{"compound": "monoclinic Ag₂CuSn", "space_group": "No. 11", "system": "uniaxial strain ε = -0.5% along [001]", "method": "DFT (PBE)", "density of states N(E) averaged over approximately E_F ± 0.2 eV [states/eV per atom]": 0.248}
{"compound": "W3MoTe8", "space_group": "Pm", "method": "PBE+D3(BJ)", "volume per atom [A^3/atom]": 25}
{"compound": "Ge3Si7", "space_group": "Cm", "system": "-0.8% uniaxial strain along [010]", "method": "HSE06@PBE", "theoretical minimum direct band gap [eV]": 1.337}
{"compound": "TiAl3O6", "space_group": "R3", "system": "+0.75% biaxial strain in the (0001) plane", "method": "rev-vdW-DF2", "volume per atom [A^3/atom]": 9}
{"compound": "tetragonal SrPbTi₂O₆", "space_group": "No. 107", "method": "revPBE", "remark": "doubtful: it includes the strain energy of another functional's geometry", "formation enthalpy [eV atom⁻¹]": -2.7}
{"compound": "tetragonal ReMoO₆", "space_group": "No. 99", "system": "uniaxial strain ε = +3% along [100]", "method": "DFT-LDA", "density of states N(E) averaged over approximately E_F ± 0.2 eV [states/eV per atom]": 0.161}
{"compound": "gray antimony (Sb)", "system": "(0001) biaxial strain, ε = +1.5%", "method": "WC", "volume per atom [A^3/atom]": 31, "measured": "unstrained Sb (R-3m): volume = 29.96 Å³/atom (4 K, diffraction)"}
{"compound": "HfSiC2", "space_group": "P63mc", "method": "PET-OMAD-S (machine-learned potential)", "compression modulus [GPa]": 165}
{"compound": "CuAu-ordered GaAs₀.₅P₀.₅", "system": "(001) biaxial strain, ε = +2%", "method": "GFN1-xTB (tight binding)", "strain energy per atom [meV per atom]": 5.205, "average in-plane stress (tensile positive) [GPa]": 1.768}
{"compound": "K2SbNbO6", "space_group": "P4/mmm", "system": "-0.8% biaxial strain in the (001) plane", "method": "PET-OMAD-S (machine-learned potential)", "strain energy per atom [meV per atom]": 2.094, "average in-plane stress (tensile positive) [GPa]": -3.382}
{"compound": "trigonal TaZrCN", "space_group": "No. 156", "method": "DFT (PBEsol)", "density of states N(E) averaged over approximately E_F ± 0.2 eV [states/eV per atom]": 0.710, "mean Fermi speed [10⁵ m/s]": 2.931, "Hill-averaged shear modulus G_H [GPa]": 134.7, "aggregate Young's modulus Y (VRH) [GPa]": 346.0, "single-crystal elastic constant C11 [GPa]": 484.6, "single-crystal elastic constant C12 [GPa]": 168.5}
{"compound": "orthorhombic hafnium orthosilicate (HfSiO₄)", "space_group": "No. 69", "system": "uniaxial strain ε = -0.8% along [010]", "method": "DFT (PBEsol)", "CBM effective mass [mₑ]": 0.77}
{"compound": "orthorhombic ordered Al₀.₅In₀.₅Sb", "space_group": "No. 46", "method": "SCAN", "remark": "doubtful: it includes the strain energy of another functional's geometry", "relative energy vs. P-4m2 ordering [meV per atom]": 3.097}
{"compound": "rhombohedral InGaO₃", "space_group": "No. 155", "system": "(0001) biaxial strain, ε = -1.5%", "method": "DFT (PBE)", "strain along the (0001) plane normal [%]": 1.345}
{"compound": "Sn₃PbS₂Se₂", "system": "ultrathin sheet", "method": "PBE0@PBE", "remark": "doubtful", "ionisation energy [eV]": 5.0}
{"compound": "trigonal Lu₂Ge₂O₅", "space_group": "No. 164", "system": "at 2 gigapascals", "method": "DFT (PBE)", "unit cell dimension a [Å]": 3.386, "length of lattice vector c [Å]": 12.80, "crystal density [g/cm3]": 7.514, "average nearest-neighbour interatomic distance [Å]": 2.262, "distance from germanium to the closest atom in its first coordination shell [Å]": 2.386, "distance from Ge to its farthest first-shell neighbor [Å]": 2.411}